First-principles data

DFT-PBEsol predicts that zinc-blende ZnO (uniaxial [111] strain of +3%) has a total energy per atom referenced to zero strain of 5.488 meV/atom and an applied uniaxial stress (σ > 0 for tension) of 5.272 GPa. WC predicts that NbMo (R-3m) has a mean atomic volume of 16.8 Å3/atom. HSE06@PBE gives sodium iodide (P63/mmc) a theoretical energy gap of 4.48 eV. In experiments on NaI (phase not stated), the band gap is 5.9 eV (Tl-activated phosphor host). DFT-PBEsol predicts that CsCl-type rubidium bromide (Pm-3m) (uniaxial [110] strain of +1.5%) has a theoretical energy gap of 4.00 eV. Experiment gives unstrained RbBr (rocksalt, Fm-3m) a band gap of 7.4 eV. PBEsol+D3(BJ) predicts that In (Im-3m) has a density of states N(E) averaged over approximately EF ± 0.2 eV of 0.448 states/eV per atom, a ⟨vF⟩ of 15.76 10⁵ m/s, an elastic stiffness c11 of 50.36 GPa, an elastic stiffness c12 of 56.32 GPa and an elastic stiffness c44 of 14.05 GPa. r2SCAN+D3(BJ) predicts that HgGaSSe (P-6m2) has a density of 5.947 g/cm^3, a mean nearest-neighbour distance of 2.450 angstrom, a lattice parameter along the a axis of 4.058 angstrom, a cell parameter along the c axis of 14.94 angstrom and a mean distance between the mercury site and the 4 closest atoms of 2.591 angstrom. DFT-r2SCAN predicts that FeCoNi2 (P-3m1) has a density of states N(E) averaged over approximately EF ± 0.2 eV of 0.910 states/eV per atom, a ⟨vF⟩ of 3.325 10⁵ m/s, a DOS spin polarization near EF of -70.55 % and a maximum spin magnetic moment on a single atom of 2.853 Bohr magnetons. DFT-PBE gives hafnium titanate (P-421m) (shear strain of +6.75% between the [100] and [001] directions) a mean nearest-neighbour distance of 1.972 angstrom, a minimum first-shell coordination distance d_min of Ti of 1.910 angstrom and a maximum first-shell Ti–neighbour separation r_max of 2.117 angstrom. DFT-r2SCAN gives Na2SO (P31m) a theoretical minimum direct band gap of 1.974 eV. PBEsol+D3(BJ) predicts that MgZn4SnO6 (P3m1) has a theoretical minimum direct band gap of 0.604 eV. DFT-PBE predicts that a 2D form of Bi2SeTe2 has a formation energy of -0.27 eV/atom. DFT-PBEsol predicts that lanthanum lutetium oxide (P3m1) (under biaxial strain of +1% in the (0001) plane) has a lattice parameter along the a axis of 3.784 angstrom, a cell parameter along the c axis of 17.40 angstrom, a density of 8.355 g/cm^3, a mean nearest-neighbour distance of 2.303 angstrom, a minimum first-shell coordination distance d_min of Lu of 2.143 angstrom and a maximum first-shell Lu–neighbour separation r_max of 2.248 angstrom. DFT-PBEsol gives CdZn3O4 (P3m1) a mean atomic volume of 12.9 Å3/atom. DFT-PBEsol gives La3Ag (P63/mmc) (external pressure of 2 GPa) a lattice parameter along the a axis of 7.056 angstrom, a cell parameter along the c axis of 5.126 angstrom, a density of 7.883 g/cm^3, a mean nearest-neighbour distance of 3.197 angstrom, a minimum first-shell coordination distance d_min of Ag of 3.197 angstrom and a maximum first-shell Ag–neighbour separation r_max of 3.530 angstrom. DFT-PBEsol predicts that YGaAl2N4 (Pmm2) (lattice parameters set to YScAl2N4 values) has a mean nearest-neighbour distance of 2.080 angstrom and a mean distance between the gallium site and the 6 closest atoms of 2.251 angstrom. PET-MAD-S 1.6 (machine-learned potential) gives CdHgZn2S4 (P3m1) a Hill-averaged shear modulus GH of 20.90 GPa, a Young's modulus (Voigt–Reuss–Hill average) of 56.61 GPa, an elastic stiffness c11 of 89.22 GPa, an elastic stiffness c12 of 49.52 GPa, an elastic stiffness c13 of 46.19 GPa and an elastic stiffness c33 of 124.6 GPa. rSCAN gives a sheet of TaW2S5Se a density of states N(E) averaged over approximately EF ± 0.2 eV of 0.324 states/eV per atom. HSE06@PBE predicts that Sr2H2ClBr (P4mm) (uniaxial strain ∥ [100]: +1.6%, transverse dimensions constant) has a theoretical minimum direct band gap of 5.082 eV. DFT-PBE gives L12 ScIn3 a bulk modulus B of 56 GPa. DFT-PBE predicts that Zr6TiGeO16 (C2) has a hole eff. mass (directional harmonic avg.) of 1.900 m_e. optB88-vdW predicts that gallium(III) phosphide (lattice parameters set to GaAs values) (remark: without LO-TO splitting) has an ω_max(Γ) of 295 cm⁻¹. Experimentally, unstrained GaP (zinc blende, F-43m) has a highest zone-centre phonon of 367 cm⁻¹ (Raman spectroscopy). WC gives SrCuGaP2 (I-4m2) a bulk modulus B of 72 GPa. PET-MAD-S 1.6 (machine-learned potential) gives W2Mo (P-3m1) (under biaxial strain of +3% in the (0001) plane) a lowest q = 0 optical phonon frequency ν_opt (minus sign if imaginary) of 148.5 cm⁻¹. optB88-vdW gives graphite (C) (P63/mmc) (-2.4% biaxial strain in the (0001) plane) a total energy per atom referenced to zero strain of 41.30 meV/atom and an avg. in-plane stress (+ = tension) of -33.85 GPa.